Computed values

Q: What does r²SCAN0 give for monoclinic Cs24Pr7TiO24 (space group Cm) (remark: 4f moments left out; the magnetic order is undecided)?
A: The largest atomic moment is 0.03 μB and the magnetisation is 0.01 T.

Task: estimate the r²SCAN+rVV10 result for monoclinic ZrSnF6 (space group P2/c).
Answer: energy of formation -3.49 eV/atom

Q: What does DFT (LDA) give for hexagonal TiS (space group P-6m2)?
A: The bulk modulus is 168 GPa.

Task: estimate the the study of doping limits (r²SCAN, against HSE06's band edges) result for double perovskite Ba2ZnMoO6.
Answer: n-type doping limit below the conduction-band bottom -0.194 eV and p-type doping limit above the valence-band top 1.65 eV

Q: What does QSGW with the vertex give for monoclinic Ca3Zn2P4 (space group C2/m)?
A: The band gap by QSGW with the vertex is 0.43 eV and the least direct gap by QSGW with the vertex is 0.46 eV.

Q: What does DFT (r2SCAN) give for Tl4Nb4O13 (space group F-43m)?
A: The density is 7.73 g/cm³, the energy above competing phases is 45 meV/atom, the cohesive energy is 5.58 eV/atom and the states at Fermi level is 0.03 per eV per atom.

Task: estimate the DFT (r2SCAN) result for the FeSi-type PdAl (210) surface.
Answer: work function 4.50 eV

Task: estimate the DFT (r2SCAN) result for CdBeSe2 (space group I-42d).
Answer: density 5.23 g/cm³, energy above competing phases 28 meV/atom and cohesive energy 3.31 eV/atom

As measured, Zr5Si3 (P63/mcm) has a volume of 18.71 Å³/atom (diffraction).
Task: estimate the the RPA on the volume (on r²SCAN's orbitals) result for D88 Zr5Si3.
Answer: volume by the RPA 19.07 Å³ per atom

Q: What does hybrid DFT (HSE06) give for orthorhombic BiInO3 (space group Pna21)?
A: The energy of formation is -1.33 eV/atom.

Q: What does DFT (r2SCAN) give for monoclinic La4Zn3O9 (space group C2/c)?
A: The volume is 16.7 Å³/atom.

Q: What does hybrid DFT (HSE06) give for cubic In3AlSb4 (space group P-43m)?
A: The calculated least direct gap is 0.84 eV and the calculated band gap with spin-orbit coupling is 0.60 eV.

Task: estimate the DFT (r2SCAN) result for K3Mg2F7 (space group I4/mmm).
Answer: volume 13.8 Å³/atom

Q: What does DFT (r2SCAN) give for orthorhombic NbFeB3 (space group Cmcm)?
A: The volume is 8.8 Å³/atom.

Q: What does r²SCAN+rVV10 give for orthorhombic Sc4Bi3Se (space group Cmmm)?
A: The bulk modulus is 70 GPa.

Q: What does vdW-DF3-opt2 give for orthorhombic AlAsTe (space group Pnma)?
A: The net moment is 0.00 μB/atom.